First-principles data

| Crystal | Symmetry | Case | expt. | Theory | Result |
|---|---|---|---|---|---|
| alpha-beryllium dichloride | Ibam, no. 72 | (100) biaxial strain, ε = -2% | - | rVV10 | CBM effective mass 0.61 mₑ |
| monoclinic VTa3Se10 | Cm, no. 8 | +2% biaxial (001) strain at constant perpendicular cell length | - | DFT-PBE | mean density of states in a window of roughly ±0.4 eV centred on EF 0.545 states/eV per atom; energy difference ΔE with respect to the unstrained lattice 6.518 meV/atom; average in-plane stress (tensile positive) 1.559 GPa |
| tetragonal perovskite AgCsF3 | - | - | volume 17.94 Å³/atom (diffraction) | DFT (LDA) | mean atomic volume 16.2 Å3/atom |
| TaNbCN | P3m1 | - | - | DFT-PBEsol | cell length a 3.239 angstrom; lattice parameter c 5.857 angstrom; density 9.359 g cm⁻³; average nearest-neighbor distance 2.031 angstrom; d_min(N–first shell) 2.038 angstrom; longest N–X distance (X = first-shell neighbor) 2.070 angstrom |
| monoclinic ordered Si0.5Ge0.25Sn0.25 | Cm, no. 8 | (001) biaxial strain, ε = +1% | - | GFN1-xTB (tight binding) | energy difference ΔE with respect to the unstrained lattice 2.020 meV/atom; average in-plane stress (tensile positive) 1.350 GPa |
| NbMo3Te8 | P-6m2 | - | - | DFT-r2SCAN | mean density of states in a window of roughly ±0.4 eV centred on EF 0.265 states/eV per atom |
| ordered W0.5Mo0.5Se2 | - | 2D sheet | - | DFT-PBE | theoretical lowest direct band-gap energy E_dir 1.556 eV |
| rhombohedral BiCsF4 | R-3m, no. 166 | - | - | DFT (LDA) | mean atomic volume 18.5 Å3/atom |
| ordered MoS0.5Se1.5 | - | 2D sheet | - | rev-vdW-DF2 | wavenumber of the lowest-lying optical phonon at the Brillouin zone centre (negative if imaginary) 115.0 cm-1 |
| orthorhombic Ti2ZrPb3O9 | Pmm2, no. 25 | +2% biaxial (001) strain at constant perpendicular cell length | - | DFT-r2SCAN | average nearest-neighbor distance 2.034 angstrom; d_min(O–first shell) 1.750 angstrom; longest O–X distance (X = first-shell neighbor) 2.166 angstrom |
| B2 nickel monoaluminide | - | (001) biaxial strain, ε = -0.75% | unstrained NiAl (Pm-3m): volume 11.96 Å³/atom (diffraction) | MACE-MPA-0 (machine-learned potential) | mean atomic volume 12.0 Å3/atom |
| rhombohedral Pd5SiSn | R3m, no. 160 | under 4 GPa | - | DFT-PBE | mean density of states in a window of roughly ±0.2 eV centred on EF 0.343 states/eV per atom |
| tetragonal GaAl2YN4 | I4/mmm, no. 139 | - | - | DFT-PBE | mean atomic volume 10.8 Å3/atom |
| monoclinic niobium diarsenide | C2/m, no. 12 | -0.5% uniaxial strain parallel to [100] | unstrained NbAs2 (C2/m): volume 18.01 Å³/atom (295 K, diffraction) | DFT-PBEsol | mean atomic volume 17.7 Å3/atom |
| monoclinic HfBaGe2Cl | Cc, no. 9 | +2.4% uniaxial strain parallel to [100] | - | MS2 | mean density of states in a window of roughly ±0.2 eV centred on EF 0.336 states/eV per atom |
| rhombohedral ordered ZnGa0.5In1.5O4 | R-3m, no. 166 | (0001) biaxial strain, ε = -1.2% | - | PET-OMat-S (machine-learned potential) | mean atomic volume 12.5 Å3/atom |